Calculated properties

At the r2SCAN level, Cr2N (P-31m) shows a bulk modulus of 157 GPa. In experiments on it, the bulk modulus is 275 GPa (powder, synchrotron X-ray diffraction in a diamond anvil cell).

According to PBE, NaOH (P6$_{3}$/m, hexagonal) has a bulk modulus of 18 GPa.

According to r2SCAN+rVV10, SrUF$_{6}$ (P4$_{2}$/m, tetragonal) has a bulk modulus of 52 GPa.

At the PBE level, CoNiB$_{2}$ (I4$_{1}$md, tetragonal) shows a bulk modulus of 278 GPa.

According to r2SCAN+rVV10, LaAgCdAs$_{2}$ (P3m1, trigonal) has a bulk modulus of 73 GPa.

According to r2SCAN+U, MnTiO$_{4}$ (Cmmm, orthorhombic) has a bulk modulus of 240 GPa.

According to r2SCAN, VMo$_{3}$H$_{4}$ (P6$_{3}$/mmc, hexagonal) has a bulk modulus of 244 GPa.

According to PBE, ReMn$_{5}$H$_{3}$ (P31m, trigonal) has a bulk modulus of 201 GPa.